Simulation summary

LiBeBi (space group Pnma) by hybrid DFT (HSE06) -> theoretical bandgap 0.6 eV
CN4Th2 (space group #64) by DFT (PBEsol) -> theoretical bandgap 2.3 eV
KSbSn (space group #166) by hybrid DFT (HSE06) -> theoretical bandgap 0.8 eV; vs measured: KSbSn (P63mc): band gap = 0.54 eV (powder, diffuse reflectance)
Cu2ZrCl6 (space group R-3) by r²SCAN+rVV10 -> theoretical bandgap 1.8 eV
Bi3OTe2 (space group #164) by r²SCAN+rVV10 -> theoretical bandgap 0.0 eV
O3STi2 (space group #12) by hybrid DFT (HSE06) -> theoretical bandgap 1.5 eV
MoSe2 (space group #160) by HSE06+D3 -> theoretical bandgap 1.1 eV; vs measured: MoSe2 (3-layer polytype, R3m): optical gap = 1.51 eV (nanostructure, 2 layers, photoluminescence)
CaGa2N2 (space group #194) by DD-r²SCANH with spin-orbit coupling -> theoretical bandgap 2.7 eV
RhSi2Tc2 (space group #139) by DFT (r2SCAN) -> theoretical bandgap 0.0 eV
HO7P2Tl5 (space group #1) by G0W0 with spin-orbit coupling -> theoretical bandgap 4.3 eV
Au2BaSe2 (space group #141) by hybrid DFT (HSE06) -> theoretical bandgap 2.3 eV
Br2H6N2Sn (space group #42) by r²SCAN+rVV10 -> theoretical bandgap 2.6 eV
rhombohedral AgBiSe2 (space group R-3m) by hybrid DFT (HSE06) -> theoretical bandgap 0.7 eV; vs measured: AgBiSe2 (P-3m1): band gap = 0.6 eV (at an unstated temperature)
Ag2O8Sr5 (space group #139) by hybrid DFT (HSE06) -> theoretical bandgap 2.3 eV
KCuAl2SeS3 (space group Ama2) by r²SCAN+rVV10 -> theoretical bandgap 2.3 eV
Cs2SeBr2Cl4 (space group I4/mmm) by DD-r²SCANH with spin-orbit coupling -> theoretical bandgap 3.5 eV